Task: estimate the DFT (r2SCAN) result for AlB2-type ZrB2 in P6/mmm.
Answer: C33 445.7 GPa, C44 256.3 GPa, Poisson's ratio (Hill) 0.130, aggregate compressional wave velocity V$_{P}$ 9.628 km/s, S-wave velocity of the polycrystalline material 6.280 km/s and elastic Debye temperature θ$_{D}$ 942.3 K
When it is measured, the C33 is 436 GPa (single crystal, 300 K, rectangular parallelepiped resonance), the C44 is 247.5 GPa (single crystal, 300 K), the Poisson's ratio is 0.144 (AlB2 type) and the Debye temperature is 910 K.

Task: estimate the PBEsol+D3 result for Ba$_{2}$Sr$_{2}$Bi$_{2}$O in I4/mmm.
Answer: C33 63.13 GPa, C44 17.12 GPa, highest phonon frequency at q = 0 for the cell used in the calculation 249.7 cm^-1, Poisson's ratio (Hill) 0.268, aggregate compressional wave velocity V$_{P}$ 3.295 km/s and S-wave velocity of the polycrystalline material 1.855 km/s

Q: What does DFT (PBEsol) give for CaCu$_{4}$P$_{2}$ in R-3m?
A: The C33 is 148.9 GPa, the C44 is 36.16 GPa, the Poisson's ratio (Hill) is 0.346, the aggregate compressional wave velocity V$_{P}$ is 5.092 km/s, the S-wave velocity of the polycrystalline material is 2.468 km/s and the elastic Debye temperature θ$_{D}$ is 339.9 K.

Q: What does DFT (PBEsol) give for Ca3ZnAl3Sn2 in P-62m?
A: The C33 is 88.17 GPa, the C44 is 47.18 GPa, the Poisson's ratio (Hill) is 0.226, the aggregate compressional wave velocity V$_{P}$ is 5.021 km/s, the S-wave velocity of the polycrystalline material is 2.989 km/s and the elastic Debye temperature θ$_{D}$ is 348.2 K.

Task: estimate the hybrid DFT (HSE06) result for Na$_{2}$CdGeS$_{4}$ in I-4.
Answer: C33 32.49 GPa, C44 19.46 GPa, Poisson's ratio (Hill) 0.353, aggregate compressional wave velocity V$_{P}$ 4.090 km/s, S-wave velocity of the polycrystalline material 1.952 km/s and elastic Debye temperature θ$_{D}$ 222.8 K

Task: estimate the DFT (PBEsol) result for Ti$_{4}$GePN$_{2}$ in P-6m2.
Answer: C33 358.2 GPa, C44 161.2 GPa, Poisson's ratio (Hill) 0.245, aggregate compressional wave velocity V$_{P}$ 7.992 km/s, S-wave velocity of the polycrystalline material 4.642 km/s and elastic Debye temperature θ$_{D}$ 666.5 K

Task: estimate the DFT (PBEsol) result for Ga$_{6}$AlP$_{3}$Bi$_{4}$ in R3m.
Answer: C33 103.7 GPa, C44 22.44 GPa, Poisson's ratio (Hill) 0.294, aggregate compressional wave velocity V$_{P}$ 3.751 km/s, S-wave velocity of the polycrystalline material 2.027 km/s and elastic Debye temperature θ$_{D}$ 226.0 K

Q: What does hybrid DFT (HSE06) give for WTi$_{2}$C$_{2}$Si in P6$_{3}$/mmc?
A: The C33 is 369.5 GPa, the C44 is 178.7 GPa, the Poisson's ratio (Hill) is 0.248, the aggregate compressional wave velocity V$_{P}$ is 7.299 km/s, the S-wave velocity of the polycrystalline material is 4.223 km/s and the elastic Debye temperature θ$_{D}$ is 613.0 K.

Q: What does DFT (PBEsol) give for In2GaAlSb4 in I-4?
A: The C33 is 70.19 GPa, the C44 is 32.30 GPa, the Poisson's ratio (Hill) is 0.276, the empirical-model Hv is 3.792 GPa, the aggregate compressional wave velocity V$_{P}$ is 3.892 km/s and the S-wave velocity of the polycrystalline material is 2.167 km/s.

Task: estimate the vdW-DF2 result for LuTiSbO$_{6}$ in P312.
Answer: C33 175.4 GPa, C44 82.93 GPa, Poisson's ratio (Hill) 0.280, aggregate compressional wave velocity V$_{P}$ 6.217 km/s, S-wave velocity of the polycrystalline material 3.436 km/s and elastic Debye temperature θ$_{D}$ 484.4 K

Q: What does DFT (PBEsol) give for RhCuAl$_{4}$ in P3m1?
A: The C33 is 194.9 GPa, the C44 is 49.59 GPa, the ħω_p (directional average) is 6.583 eV, the ω$_{p}$ (basal plane) is 6.588 eV, the intraband plasma energy for polarisation parallel to the c axis is 6.573 eV and the ⟨ρλ⟩ (orientational average) is 9.832 10⁻¹⁶ Ω m².

Q: What does DFT (PBEsol) give for Zr$_{3}$Hf$_{2}$NbN$_{6}$ in P3m1?
A: The C33 is 434.9 GPa, the C44 is 208.3 GPa, the Poisson's ratio (Hill) is 0.262, the aggregate compressional wave velocity V$_{P}$ is 7.121 km/s, the S-wave velocity of the polycrystalline material is 4.042 km/s and the elastic Debye temperature θ$_{D}$ is 593.7 K.

Task: estimate the DFT (PBEsol) result for NbRh$_{3}$Ge$_{2}$ in P4/mmm.
Answer: C33 257.7 GPa, C44 77.71 GPa, Poisson's ratio (Hill) 0.406, aggregate compressional wave velocity V$_{P}$ 5.145 km/s, S-wave velocity of the polycrystalline material 2.050 km/s and elastic Debye temperature θ$_{D}$ 284.8 K

Q: What does DFT (PBEsol) give for ordered GaAs$_{0.2}$Sb$_{0.8}$ in R3m?
A: The C33 is 110.0 GPa, the C44 is 28.97 GPa, the Poisson's ratio (Hill) is 0.254, the empirical-model Hv is 4.816 GPa, the aggregate compressional wave velocity V$_{P}$ is 4.185 km/s and the S-wave velocity of the polycrystalline material is 2.402 km/s.

Q: What does DFT (PBEsol) give for HfCu$_{2}$Zn in P4/mmm?
A: The C33 is 149.8 GPa, the C44 is 66.42 GPa, the ħω_p (directional average) is 6.011 eV, the ω$_{p}$ (basal plane) is 5.397 eV, the intraband plasma energy for polarisation parallel to the c axis is 7.080 eV and the ⟨ρλ⟩ (orientational average) is 7.311 10⁻¹⁶ Ω m².

Q: What does DFT (PBEsol) give for BaYZn in P4/mmm?
A: The C33 is 46.21 GPa, the C44 is 20.65 GPa, the ħω_p (directional average) is 2.947 eV, the ω$_{p}$ (basal plane) is 3.312 eV, the intraband plasma energy for polarisation parallel to the c axis is 2.027 eV and the ⟨ρλ⟩ (orientational average) is 18.47 10⁻¹⁶ Ω m².